PET-MAD-S 1.6 (machine-learned potential) predicts that CuInSe2 (P-4m2) (pressure: 2 GPa) has a lowest q = 0 optical phonon frequency ν_opt (minus sign if imaginary) of 48.45 cm-1.
PBE predicts that CsSe2O6 (Fd-3m) has a lowest q = 0 optical phonon frequency ν_opt (minus sign if imaginary) of -126.2 cm-1.
GFN1-xTB (tight binding) gives Ga3AlN4 (P3m1) a mean atomic volume of 12.8 A^3/atom.
PET-OMat-S (machine-learned potential) gives Ti3Mn3InSb (Amm2) a GH of 44.55 GPa, a Hill-averaged Young's modulus of 112.3 GPa, a νH of 0.260, a speed of sound (longitudinal, polycrystalline) of 4.486 km/s, a speed of sound (shear waves, polycrystal) of 2.554 km/s and a Debye temperature from elastic constants of 331.6 K.
rigid-ion Morse (force field) gives MnCr2O4 (I4_1md) ((100) biaxial strain, ε = -1.5%) (remark: doubtful) an E_strain of 4.177 meV/atom and an average in-plane stress (σxx + σyy)/2 (tensile > 0) of -4.008 GPa.
PBE gives Ga2GeSiO7 (Cm) an E_f of -1.99 eV per atom.
PBE gives NbRuN2 (P-6) (pressure: 6 GPa) a DOS near EF (about ±0.4 eV) of 0.610 states/eV per atom.
WC predicts that CuPTe2 (R-3m) has a DOS near EF (about ±0.2 eV) of 0.351 states/eV per atom.
HSEsol gives a two-dimensional crystal of InGaS2 an ionization energy of 6.92 eV.
LDA predicts that Sr2HfTiO6 (Amm2) ((001) biaxial strain, ε = +1.5%) (remark: doubtful) has a hole eff. mass (directional harmonic avg.) of 1.472 mₑ.
r²SCAN+rVV10 gives L10 GaMn (P4/mmm) (remark: not the ground state; doubtful: it relaxed to a cell whose proportions differ from the given one's by over 8%) an E_f of -0.13 eV per atom.
r²SCAN gives TaWC2 (P4/mmm) ((001) biaxial strain, ε = +1.5%) (remark: without LO-TO splitting) a top zone-centre optical mode of 615 cm-1.
r²SCAN predicts that PdAu4Cu3Sn4 (C2/m) (-1.2% uniaxial strain parallel to [001]) has a lattice parameter along the a axis of 5.828 Å, a cell length b of 13.07 Å, a unit-cell edge length c of 5.752 Å, a density of 11.84 g/cm^3, a mean NN distance of 2.700 Å and a shortest Cu nearest-neighbour distance of 2.651 Å.
PBEsol gives Mg3ZnS4 (C2/m) ((010) biaxial strain, ε = -2.4%) (remark: doubtful) a CBM effective mass of 0.33 mₑ.
PBE gives TaCoMo (P3m1) a mean atomic volume of 15.2 A^3/atom.
PBEsol predicts that YSc4AlN6 (P4mm) ((001) plane strained biaxially by +2%, remaining dimensions unchanged) (remark: doubtful: the average over energy may be far from the value at the Fermi level itself, and can even change the other way) has a DOS near EF (about ±0.4 eV) of 0.033 states/eV per atom.
PET-OMat-S (machine-learned potential) predicts that Zr8Al4CN3 (P-3m1) has a lowest q = 0 optical phonon frequency ν_opt (minus sign if imaginary) of 44.53 cm-1.
Tersoff (force field) gives 4H-SiC (P6_3mc) (-1% uniaxial strain parallel to [11-20]) an E_strain of 1.462 meV/atom and a σ (uniaxial, tension positive) of -4.525 GPa.
PBE gives ε-FeSi (pressure: 4 GPa) a lowest q = 0 optical phonon frequency ν_opt (minus sign if imaginary) of 211.4 cm-1.
SevenNet-l3i5 (machine-learned potential) predicts that NaCuO (I4/mmm) has a mean atomic volume of 15.5 A^3/atom. As measured, it has a volume of 15.27 Å³/atom (diffraction).
r²SCAN+rVV10 gives AuPdSn2 (P-3m1) a DOS near EF (about ±0.2 eV) of 0.333 states/eV per atom and a Fermi velocity averaged over the Fermi surface of 10.35 10⁵ m/s.
HSE06@PBE predicts that MgZnO2 (C2/m) (uniaxially strained by -3.6% along [100], zero transverse strain) has a theoretical bandgap energy of 4.29 eV. Experiment gives MgZnO2 (alloy, P63mc) a band gap of 4.5 eV (film).
PBE gives GaBSb2 (P3m1) a density of 5.647 g/cm^3, a mean NN distance of 2.408 Å, a lattice parameter along the a axis of 4.028 Å, a unit-cell edge length c of 6.783 Å and an average distance from the B site to its 4 nearest neighbors of 2.400 Å.
PET-OMat-S (machine-learned potential) gives C14 HfFe2 (+0.75% uniaxial strain parallel to [0001]) an E_strain of 0.419 meV/atom and a σ (uniaxial, tension positive) of 1.353 GPa.